Simulation summary

According to r²SCAN+rVV10, Ca$_5$Pb$_3$ intermetallic [#193] has an atomic volume of 32.6 A^3/atom. According to r²SCAN+U+rVV10, Mn$_2$OCl$_2$ [#139] has an atomic volume of 18.5 A^3/atom. At the r²SCAN level, La2ThPt3Ge3 [Amm2] shows an atomic volume of 22.8 A^3/atom. According to r²SCAN, cesium strontium vanadium oxide (Cs$_2$SrV$_4$O$_{12}$) [#123] has an atomic volume of 18.5 A^3/atom. Measurements on Cs2SrV4O12 (P4/mmm) find a volume of 18.40 Å³/atom (diffraction). At the r²SCAN+U level, lithium manganese chromium oxide (Li$_4$MnCr$_3$O$_8$) [#12] shows an atomic volume of 8.8 A^3/atom. According to r²SCAN+rVV10, cesium lead lanthanum sulfide (Cs$_2$PbLa$_2$S$_5$) [#160] has an atomic volume of 31.2 A^3/atom. At the GGA-PBE level, LiClO4 [F-43m] shows an atomic volume of 20.2 A^3/atom. In experiments on LiClO4 (Pnma), the volume is 12.05 Å³/atom (diffraction). According to r²SCAN, ScPdAl [P-62m] has an atomic volume of 17.5 A^3/atom. At the rev-vdW-DF2 level, LaBTe$_3$ [#155] shows an atomic volume of 36.2 A^3/atom. According to r²SCAN+rVV10, Cs2SrMn4As4 [I4/mmm] has an atomic volume of 25.0 A^3/atom. According to r²SCAN, potassium lanthanum manganese arsenide (KLaMn$_4$As$_4$) [#123] has an atomic volume of 22.1 A^3/atom. At the r²SCAN+D4 level, Ag3PS4 [Pmn21] shows an atomic volume of 20.9 A^3/atom. When it is measured, the volume is 21.32 Å³/atom (diffraction).